First-principles data

## SnNiPdTi [F4̄3m]
r2SCAN results
mean atomic volume: 15.3 Å3/atom

## Al₂PdFe₂B₂ [Cmmm]
r2SCAN results
mean atomic volume: 10.5 Å3/atom

## SnPd₅ [R32]
SevenNet-l3i5 (machine-learned potential) results
mean atomic volume: 16.2 Å3/atom

## Ga₂S₅ [I4/m]
PET-MAD-S 1.6 (machine-learned potential) results
mean atomic volume: 21.1 Å3/atom

## PdWNb₆ [I4/mmm]
r²SCAN+rVV10 results
mean atomic volume: 17.2 Å3/atom

## ZrNi2Sn [Fm-3m]
PBEsol results
mean atomic volume: 15.1 Å3/atom
experimental value: volume 15.38 Å³/atom (diffraction)

## MgAg2SnSe4 [C2]
r2SCAN results
mean atomic volume: 27.4 Å3/atom

## BaPb2SrO4 [Cmmm]
LDA results
mean atomic volume: 17.4 Å3/atom

## Cd₂Ti₆P [P6̄2m]
rMS-RPBEl results
mean atomic volume: 17.5 Å3/atom

## Bi₂LiK₂Rb₂Cs [R3̄m]
HSE06 results
mean atomic volume: 43.1 Å3/atom

## PbSr₂BaO₅ [P4̄2m]
HSE06 results
mean atomic volume: 19.4 Å3/atom

## Ta5W2 [R-3m]
PBEsol results
mean atomic volume: 17.0 Å3/atom